At the DFT-PBE level, the (100) surface of LaPdRuSn2 (space group No. 119) (8.9 Å thick film) shows a density of states within about 0.2 eV of the Fermi level of 0.702 states/eV per atom.
According to DFT-PBE, the (010) surface of Nb2AsP (space group No. 44) (5.1 Å thick film) has a density of states within about 0.2 eV of the Fermi level of 0.895 states/eV per atom.
According to DFT-r2SCAN, YB6 (space group No. 221) has a density of states within about 0.2 eV of the Fermi level of 0.117 states/eV per atom.
According to DFT-r2SCAN, a film with its surfaces parallel to the (001) planes of NiGe (t ≈ 12 Å, outermost Ge atoms replaced with Al) has a density of states within about 0.2 eV of the Fermi level of 0.313 states/eV per atom.
According to DFT-r2SCAN, L12 Fe3Pt (space group No. 221) has a density of states within about 0.2 eV of the Fermi level of 0.990 states/eV per atom, a mean Fermi velocity of 2.878 10⁵ m/s, a spin polarisation near the Fermi level of -72.93 % and a largest spin moment on one atom of 3.088 μB. Measurements on it find an ordered moment of 2.7 μB (for Fe).
According to DFT-PBEsol, the (100) surface of HfTiCu2Ge2 (space group No. 107) (3.7 Å thick film) has a density of states within about 0.2 eV of the Fermi level of 0.918 states/eV per atom.
At the DFT-PBE level, AlW2 (space group No. 69) shows a density of states within about 0.2 eV of the Fermi level of 0.533 states/eV per atom and a mean Fermi velocity of 5.613 10⁵ m/s.
According to DFT-PBEsol, the (11-20) surface of TiAl (space group No. 187) (8.5 Å thick film) has a density of states within about 0.2 eV of the Fermi level of 0.912 states/eV per atom.
At the DFT-PBEsol level, the (110) surface of CsCl-type LiAg (space group No. 221) (4.4 Å thick film) (remark: doubtful) shows a density of states within about 0.2 eV of the Fermi level of 0.320 states/eV per atom.
At the PBE+D3(BJ) level, a sheet of TaSnS3Se (space group Pm) (1 layer) shows a density of states within about 0.2 eV of the Fermi level of 0.386 states/eV per atom.
At the revPBE level, ZrTi2N2O (space group I4mm) shows a density of states within about 0.2 eV of the Fermi level of 0.519 states/eV per atom.
According to DFT-PBEsol, the (10-10) surface of L11 CoPt (space group R-3m) (4.6 Å film) has a density of states within about 0.2 eV of the Fermi level of 1.284 states/eV per atom, a spin polarisation near the Fermi level of -67.40 % and a largest spin moment on one atom of 2.006 μB.
According to DFT-r2SCAN, the (110) surface of Co2CrSi (space group No. 225) (8.0 Å thick film) has a density of states within about 0.2 eV of the Fermi level of 0.715 states/eV per atom, a spin polarisation near the Fermi level of 57.37 % and a largest spin moment on one atom of 2.822 μB.
According to rVV10, a (10-10) film of PtPb (about 11 Å thick, with Bi for the outermost Pb) (remark: doubtful: the k-mesh, or the interpolation on it, may be too coarse) has a density of states within about 0.2 eV of the Fermi level of 0.535 states/eV per atom.
According to DFT (LDA), HfTiSi4 (space group F222) has a density of states within about 0.2 eV of the Fermi level of 0.350 states/eV per atom.
According to DFT-r2SCAN, the (010) surface of FeB-type TiB (4.6 Å thick film) has a density of states within about 0.2 eV of the Fermi level of 0.832 states/eV per atom.
At the vdW-DF2 level, the (0001) surface of Ge (space group P63/mmc) (12.0 Å film) (remark: doubtful) shows a density of states within about 0.2 eV of the Fermi level of 0.452 states/eV per atom.
According to DFT-PBE, a film with its surfaces parallel to the (111) planes of Ag3Au (t ≈ 9 Å, outermost Au atoms replaced with Al) (remark: doubtful) has a density of states within about 0.2 eV of the Fermi level of 0.367 states/eV per atom.
At the DFT-PBE level, the (100) surface of LaCuSbO (space group No. 129) (6.1 Å thick film) shows a density of states within about 0.2 eV of the Fermi level of 0.114 states/eV per atom.
At the DFT-r2SCAN level, the (100) surface of Ba2PdO3 (space group No. 71) (5.8 Å thick film) shows a density of states within about 0.2 eV of the Fermi level of 0.489 states/eV per atom.
At the DFT-PBE level, the (100) surface of Zr3Ga2 (space group No. 127) (3.7 Å thick film) shows a density of states within about 0.2 eV of the Fermi level of 1.675 states/eV per atom.
According to DFT-PBEsol, the (100) surface of TiW2 (space group No. 69) (4.8 Å thick film) has a density of states within about 0.2 eV of the Fermi level of 1.115 states/eV per atom.
At the DFT-PBEsol level, the (100) surface of WP2 (space group C2/m) (11.1 Å film) shows a density of states within about 0.2 eV of the Fermi level of 0.429 states/eV per atom.
According to DFT-r2SCAN, the (11-20) surface of ZrNb3C2N2 (space group P3m1) (7.7 Å film) has a density of states within about 0.2 eV of the Fermi level of 0.524 states/eV per atom.
At the DFT-PBE level, the (100) surface of MoRuGe2 (space group No. 4) (9.8 Å thick film) shows a density of states within about 0.2 eV of the Fermi level of 0.766 states/eV per atom.
At the rev-vdW-DF2 level, a 2D sheet of BiCrS2Br2 (space group No. 25) (1L) (remark: doubtful: differences from other cells or methods may come from unequal k-meshes, smearings or other settings) shows a density of states within about 0.2 eV of the Fermi level of 0.224 states/eV per atom.
According to DFT-PBE, YCI (space group No. 12) has a density of states within about 0.2 eV of the Fermi level of 0.286 states/eV per atom.
According to RPBE, the (100) surface of Mn2RuGe (space group No. 40) (4.1 Å thick film) has a density of states within about 0.2 eV of the Fermi level of 0.985 states/eV per atom, a spin polarisation near the Fermi level of -10.60 % and a largest spin moment on one atom of 2.877 μB.
At the DFT-PBEsol level, the (110) surface of BaCa (space group No. 221) (13.1 Å thick film) shows a density of states within about 0.2 eV of the Fermi level of 1.680 states/eV per atom.
According to DFT-PBEsol, the (100) surface of high-temperature LaIr2Si2 (8.4 Å thick film) has a density of states within about 0.2 eV of the Fermi level of 0.516 states/eV per atom.
According to DFT-PBE, the (11-20) surface of CoCu (space group No. 187) (4.9 Å thick film) has a density of states within about 0.2 eV of the Fermi level of 1.098 states/eV per atom, a spin polarisation near the Fermi level of -65.20 % and a largest spin moment on one atom of 1.834 μB.
According to DFT-PBEsol, the (001) surface of orthorhombic IrSi (12.6 Å thick film) has a density of states within about 0.2 eV of the Fermi level of 0.481 states/eV per atom.